As measured, Si (Fd-3m) has a Knoop hardness of 1150 kgf/mm² (diamond, 300 K), a longitudinal speed of sound of 9 km/s (293 K), a transverse speed of sound of 5.35 km/s (298 K, isotropic average from elastic moduli) and a Debye temperature of 625 K (approximate value). We ran modified Tersoff (force field) on diamond cubic Si (space group Fd-3m) and found that its Vickers hardness predicted by an empirical model is 10.41 GPa, its polycrystalline longitudinal sound velocity is 9.097 km/s, its transverse sound velocity vt of the polycrystalline aggregate is 5.444 km/s and its Debye temperature (elastic) is 660.1 K.
We ran PBE+D3(BJ) on 1T-vanadium(II) chloride (remark: not the ground state; doubtful) and found that its hole effective mass (harmonic mean over directions) is 5.958 m0.
Experimentally, Hf (P63/mmc) has a volume of 22.35 Å³/atom (diffraction). We ran MACE-MPA-0 (machine-learned potential) on α-hafnium and found that its volume is 22.4 Å³ per atom.
When MgZnO2 (alloy, P63mc) is measured, the band gap is 4.5 eV (film). When MgZnO₂ (space group R3̄m, no. 166) is calculated with GLLB-SC, the computed smallest direct gap is 4.895 eV.
When tetragonal chromium monoboride (space group I4₁/amd, no. 141) (+6.75% shear strain between [110] and [001]) is calculated with DFT (r2SCAN), the average distance from each atom to its closest neighbor is 1.933 Å, the shortest B nearest-neighbour distance is 1.749 Å and the longest center-to-vertex distance in the B coordination polyhedron is 1.800 Å.
We ran DFT (PBE) on GaAlSb2 (space group P3m1) (-4.5% biaxial strain in the (11-20) plane, other dimensions held) (remark: doubtful: the gap is so narrow that the bands may be crossed or inverted) and found that its computed smallest direct gap is 0.120 eV.
We ran r2SCAN+rVV10 on PdNi₃GeSi₃ (space group Pm, no. 6) (remark: doubtful: it includes the strain energy of another functional's geometry) and found that its formation energy from the elements is -0.42 eV/atom.
We ran DFT (PBEsol) on In2GaBP4 (space group Pm) and found that its volume is 20.0 Å³ per atom.
When Nb₃W₂Si₃ (space group P6₃/mcm, no. 193) is calculated with MACE-MPA-0 (machine-learned potential), the formation energy from the elements is -0.43 eV/atom.
We ran DFT (PBE) on NaCu₇O₄ (space group C2/m, no. 12) and found that its volume is 14.1 Å³ per atom.
We ran rev-vdW-DF2 on Ge2Ga2Te5 (space group P-3m1) (+1.6% biaxial strain in the (0001) plane) and found that its strain perpendicular to the (0001) plane is -1.981 %.
We ran HSEsol on Y₂InN₃ (space group P3̄m1, no. 164) (on the lattice of Sc2InN3) and found that its computed smallest direct gap is 2.633 eV.
When TiZn (space group P-6m2) is calculated with AM05, the computed bandgap energy is 0.00 eV.
When Cd2ZnTe3 (space group I-4m2) is calculated with DFT-LDA, the hole effective mass (harmonic mean over directions) is 0.152 m0.
We ran r2SCAN+D3(BJ) on In₈TeSSe₆ (space group Cm, no. 8) (+0.8% biaxial strain in the (100) plane) and found that its volume is 30.3 Å³ per atom.
When AlB₅N₃P₃ (space group Amm2, no. 38) (at 1.5 GPa) is calculated with PBE+D3(BJ), the a is 6.106 Å, the lattice constant b is 2.781 Å, the cell length c is 16.10 Å, the density is 2.624 g/cm3, the average distance from each atom to its closest neighbor is 1.613 Å and the shortest P nearest-neighbour distance is 1.757 Å.
We ran optB88-vdW on Sr₃Pt₂S₇ (space group C2/m, no. 12) (at 1 GPa) (remark: doubtful) and found that its density of states N(E) averaged over approximately EF ± 0.4 eV is 0.460 states/eV per atom.
We ran SevenNet-l3i5 (machine-learned potential) on ZnSnO₃ (zinc metastannate) (space group Pnma, no. 62) and found that its structural energy difference relative to the R3c form is 40.21 meV/atom.
Experimentally, unstrained SiO2 (P3221) has a volume of 12.56 Å³/atom (298 K, diffraction). When alpha-quartz silica (space group P3₂21, no. 154) (+3% uniaxial strain along [1-100]) is calculated with AM05, the volume is 13.7 Å³ per atom.
In experiments on RuO2 (P42/mnm), the volume is 10.45 Å³/atom (diffraction). We ran DFT (r2SCAN) on rutile-type ruthenium dioxide and found that its volume is 10.4 Å³ per atom.
When In₂AlN₂Sb (space group Imm2, no. 44) is calculated with DFT (PBEsol), the volume is 18.8 Å³ per atom.
When Al (Fm-3m) is measured, the volume is 16.60 Å³/atom (diffraction). When Al (space group Fm-3m) is calculated with DFT (PBE), the volume is 16.5 Å³ per atom.
Experiment gives GaSb (F-43m) a density of 5.6137 g/cm³ (single crystal, 298 K) and a = 6.095 Å (zincblende). When zinc-blende GaSb (space group F-43m) is calculated with DFT (PBE), the density is 5.294 g/cm3, the average distance from each atom to its closest neighbor is 2.692 Å, the a is 6.217 Å and the ⟨d⟩ from the Sb site to its 4 NNs is 2.692 Å.
We ran rigid-ion Morse (force field) on Ca₄ZnO₅ (space group R3̄m, no. 166) and found that its bulk modulus K is 126 GPa.
We ran DFT-LDA on GeSb₂Te₄ (GST124) (space group I4̄m2, no. 119) and found that its volume is 30.6 Å³ per atom.
We ran DFT (PBE) on Hf₂SnGeO₈ (space group Immm, no. 71) (-1.6% biaxial strain in the (001) plane) and found that its hole effective mass (harmonic mean over directions) is 1.733 m0, its energy difference ΔE with respect to the unstrained lattice is 11.39 meV/atom and its average in-plane stress (σxx + σyy)/2 (tensile > 0) is -9.724 GPa.
We ran DFT (PBE) on Ir₆MoSi₆ (space group P6/mmm, no. 191) and found that its density is 12.27 g/cm3, its average distance from each atom to its closest neighbor is 2.474 Å, its a is 5.390 Å, its cell length c is 7.622 Å and its ⟨d⟩ from the Ir site to its 10 NNs is 2.617 Å.
Experimentally, unstrained Fe (Im-3m) has a volume of 11.73 Å³/atom (diffraction). We ran DFT (PBEsol) on α-iron (+0.75% uniaxial strain along [110]) and found that its volume is 11.0 Å³ per atom.
When a sheet of GeBiInTe4 (+2.4% uniaxial strain along a shortest lattice vector) is calculated with DFT (PBEsol) (remark: doubtful), the workfunction is 5.25 eV.
We ran DFT (PBEsol) on Ga6P2AsSb3 (space group Pm) and found that its a is 7.120 Å, its lattice constant b is 4.114 Å, its cell length c is 10.07 Å, its density is 5.180 g/cm3, its average distance from each atom to its closest neighbor is 2.463 Å and its interaxial angle β in the conventional cell is 90.03 deg.
We ran DFT (PBE) on GaAl₄Sb₅ (space group R3m, no. 160) and found that its formation energy from the elements is -0.16 eV/atom.
We ran PET-OMAD-S (machine-learned potential) on YPS4 (space group I-4) and found that its formation energy from the elements is -0.94 eV/atom.